Computed values

Within DFT-r2SCAN, KInCl3 (space group R3, #146) (biaxial ε_∥ = -1%, (0001) plane) is found to have an a of 7.497 Å, a unit-cell edge length c of 19.50 Å, a mass density of 2.732 g/cm3, a ⟨d_NN⟩ of 2.703 Å, a shortest Cl nearest-neighbour distance of 2.521 Å and a distance from chlorine to the furthest atom in its first coordination sphere of 2.566 Å. Within DFT-r2SCAN, CsKPdCl4 (space group Pmmm, #47) is found to have an a of 4.302 Å, a length of lattice vector b of 7.043 Å, a unit-cell edge length c of 7.721 Å, a mass density of 2.983 g/cm3, a ⟨d_NN⟩ of 2.629 Å and a shortest Pd nearest-neighbour distance of 2.321 Å. HfGeO4 (space group Cmmm) (at 20 GPa) was studied in DFT-r2SCAN, where its a equals 6.325 Å, its length of lattice vector b equals 6.444 Å, its unit-cell edge length c equals 2.990 Å, its mass density equals 8.586 g/cm3, its ⟨d_NN⟩ equals 1.884 Å and its shortest Ge nearest-neighbour distance equals 1.823 Å. MgRh5 (space group P-62m, #189) was studied in DFT-r2SCAN, where its a equals 4.718 Å, its unit-cell edge length c equals 4.381 Å, its mass density equals 10.60 g/cm3, its ⟨d_NN⟩ equals 2.691 Å, its shortest Rh nearest-neighbour distance equals 2.684 Å and its distance from rhodium to the furthest atom in its first coordination sphere equals 2.798 Å. Within HSE06+D3, CH4 (space group I-43m) (remark: doubtful: two programs disagree under rev-vdW-DF2) is found to have an a of 4.544 Å. magnesium metastannate (MgSnO3) (space group P2_1/m, #11) (uniaxially strained by -2.4% along [010]) was studied in DFT-HSE06, where its a equals 5.430 Å, its length of lattice vector b equals 3.158 Å, its unit-cell edge length c equals 7.873 Å, its mass density equals 4.927 g/cm3, its ⟨d_NN⟩ equals 1.995 Å and its shortest Sn nearest-neighbour distance equals 2.004 Å. cobalt(III) fluoride (CoF3) (space group R-3c, #167) was studied in DFT-r2SCAN (remark: doubtful), where its a equals 5.002 Å and its unit-cell edge length c equals 12.98 Å. Experimentally, it has a = 5.035, c = 13.22 Å (VF3 type). beta-arsenic(III) telluride was studied in r2SCAN+D3(BJ), where its a equals 4.045 Å, its unit-cell edge length c equals 29.68 Å, its mass density equals 6.309 g/cm3, its ⟨d_NN⟩ equals 2.854 Å, its shortest As nearest-neighbour distance equals 2.825 Å and its distance from arsenic to the furthest atom in its first coordination sphere equals 2.972 Å. In experiments on it, a = 4.047, c = 29.492 Å (300 K, powder diffraction). In experiments on As2Te3 (monoclinic, C2/m), the density is 6 g/cm³ (single crystal, 293 K). Within DFT-r2SCAN, Sn4S7Se (space group R3m, #160) is found to have an a of 7.451 Å, a unit-cell edge length c of 18.06 Å, a mass density of 4.465 g/cm3, a ⟨d_NN⟩ of 2.588 Å, a shortest Se nearest-neighbour distance of 2.691 Å and a distance from selenium to the furthest atom in its first coordination sphere of 2.691 Å. zirconium disilicide (ZrSi2) (space group Cmcm, #63) (uniaxially strained by -1.5% along [100]) was studied in DFT-r2SCAN, where its a equals 3.633 Å, its length of lattice vector b equals 14.94 Å, its unit-cell edge length c equals 3.679 Å, its mass density equals 4.904 g/cm3, its ⟨d_NN⟩ equals 2.562 Å and its shortest Si nearest-neighbour distance equals 2.388 Å. Experimentally, ZrSi2 (Cmcm) has a = 3.698, b = 14.761, c = 3.665 Å (X-ray powder diffraction, on the paper's own axes). Experimentally, unstrained ZrSi2 (orthorhombic, Cmcm) has a density of 4.88 g/cm³ (theoretical density). NbAsP (space group C2/m, #12) was studied in DFT-r2SCAN, where its a equals 9.091 Å, its length of lattice vector b equals 3.345 Å, its unit-cell edge length c equals 7.734 Å, its mass density equals 6.381 g/cm3, its ⟨d_NN⟩ equals 2.553 Å and its angle β between the conventional lattice vectors a and c equals 118.4 °. Within DFT-r2SCAN, MoPdNi2Ge2 (space group P4mm, #99) (uniaxially strained by -0.5% along [001]) is found to have an a of 3.615 Å, a unit-cell edge length c of 6.214 Å, a mass density of 9.512 g/cm3, a ⟨d_NN⟩ of 2.419 Å, a shortest Pd nearest-neighbour distance of 2.472 Å and a distance from palladium to the furthest atom in its first coordination sphere of 3.182 Å.